Simulation summary

According to PBE, CoNi$_2$Cu (space group P$\bar{6}$m2, hexagonal) has a magnetic moment of 0.68 μB per atom. According to LDA, face-centered cubic copper has a compression modulus of 189 GPa. As measured, it has a bulk modulus of 137 GPa (fcc). According to r2SCAN+rVV10, InCu$_7$O$_4$ (space group P2/m, monoclinic) has a formation energy from the elements of -0.51 eV atom⁻¹. According to PET-OMat-S (machine-learned potential), Au$_4$PbGeP$_4$ (space group Amm2, orthorhombic) (remark: without LO-TO splitting) has a top zone-centre optical mode of 501 cm⁻¹. According to vdW-DF-cx, Ir$_2$Cu$_3$Al$_3$ (space group C2/m, monoclinic) has a formation energy from the elements of -0.43 eV atom⁻¹. At the PBEsol level, Mn$_3$AlC (space group Pm$\bar{3}$m, cubic) (in the ferromagnetic phase) shows a volume per atom of 10.6 Å^3/atom. According to PBEsol, NbTi$_3$O$_8$ (space group C222, orthorhombic) has a magnetic moment of 0.00 μB per atom. At the HSEsol level, indium phosphide (space group Pa$\bar{3}$, cubic) shows a calculated direct band gap of 0.260 eV. Measurements on InP (sphalerite, F-43m) find a band gap of 1.35 eV (at Γ). According to SevenNet-l3i5 (machine-learned potential), ordered NiGe$_{0.5}$Si$_{0.5}$ (space group Pmn2$_1$, orthorhombic) has a volume per atom of 12.9 Å^3/atom. At the rev-vdW-DF2 level, boron nitride (space group Fmm2, orthorhombic) (under biaxial strain of -1.2% in the (010) plane) shows a strain energy of 9.152 meV atom⁻¹ and an average of the two in-plane principal stresses (tension taken as positive) of -13.73 GPa. According to PBE, Sb2AsPO10 (space group C2) (-2.25% uniaxial strain along [001]) has a cell length a of 6.830 Å, a cell parameter along the b axis of 8.510 Å, a unit-cell edge length c of 7.027 Å, a density ρ of 4.569 g/cm^3, an average nearest-neighbor distance of 1.717 Å and a minimum first-shell distance around P of 1.553 Å. According to PET-OMat-S (machine-learned potential), CaCo$_4$O$_8$ (space group R$\bar{3}$m, rhombohedral) (+1% uniaxial strain parallel to [0001]) has a strain energy of 0.339 meV atom⁻¹ and a uniaxial tensile stress (negative in compression) of 0.960 GPa. According to PBEsol+D3(BJ), potassium lutetium sulfide (space group R$\bar{3}$m, rhombohedral) (+3% biaxial strain in (10$\bar{1}$0), no Poisson relaxation) has a strain energy of 16.43 meV atom⁻¹ and an average of the two in-plane principal stresses (tension taken as positive) of 3.544 GPa. At the PBE+D3(BJ) level, HfGeTe$_4$ (space group Cmc2$_1$, orthorhombic) (under biaxial strain of +0.75% in the (010) plane) shows a strain energy of 0.691 meV atom⁻¹ and an average of the two in-plane principal stresses (tension taken as positive) of 0.636 GPa. At the rev-vdW-DF2 level, ordered FeSe$_{0.5}$Te$_{0.5}$ (space group P4mm, tetragonal) (-3.6% biaxial strain in (001), no Poisson relaxation) shows a magnetic moment of 0.92 μB per atom. According to PBEsol, Mg2Cd2SeTe3 (space group Fmm2) (+2.4% biaxial strain in the (001) plane, other dimensions held) has an average nearest-neighbor distance of 2.724 Å, a minimum first-shell distance around Te of 2.823 Å and a d$_{max}$ from Te to its first coordination shell of 2.859 Å. According to PBE, ordered In$_{0.75}$Ga$_{0.25}$ (space group Cmmm, orthorhombic) (P = 3 GPa) (remark: doubtful) has a mean magnitude of the group velocity on the Fermi surface of 10.62 10⁵ m/s. At the MACE-MPA-0+D3(BJ) (machine-learned potential) level, ordered Rb$_{0.5}$K$_{0.5}$CuO$_2$ (space group Amm2, orthorhombic) (under biaxial strain of +1.6% in the (001) plane) (remark: doubtful: it relaxed to a cell whose proportions differ from the given one's by over 8%) shows a strain energy of 2.646 meV atom⁻¹ and an average of the two in-plane principal stresses (tension taken as positive) of 1.450 GPa. According to PBE+D3(BJ), Zn$_6$As$_3$BrCl$_2$ (space group P31m, trigonal) (with the lattice vectors of Zn$_6$P$_3$BrCl$_2$) has a N(E) within ~0.4 eV of E$_F$ of 0.102 states/eV per atom. According to PBEsol, AlSb (space group F-43m) has a calculated direct band gap of 1.448 eV. Experiment gives it a smallest direct gap of 2.22 eV (300 K, optical). At the PBE level, cassiterite (tin dioxide) (under biaxial strain of +1.5% in the (001) plane) shows a strain energy of 4.187 meV atom⁻¹ and an average of the two in-plane principal stresses (tension taken as positive) of 3.671 GPa. According to PBE0@PBE, ordered GeS$_{0.75}$Se$_{1.25}$ (space group C2, monoclinic) (under biaxial strain of -1% in the (001) plane) has a calculated direct band gap of 3.516 eV. According to SCAN, CuO (space group P63/mmc) (at 1 GPa) (remark: doubtful) has a N(E) within ~0.4 eV of E$_F$ of 0.831 states/eV per atom. At the HSE06@PBE level, A-type lanthanum oxide (-1.5% uniaxial strain parallel to [1$\bar{1}$00]) shows a calculated electronic band gap of 5.67 eV. In experiments on unstrained La2O3 (P-3m1), the band gap is 5.5 eV (optical edge).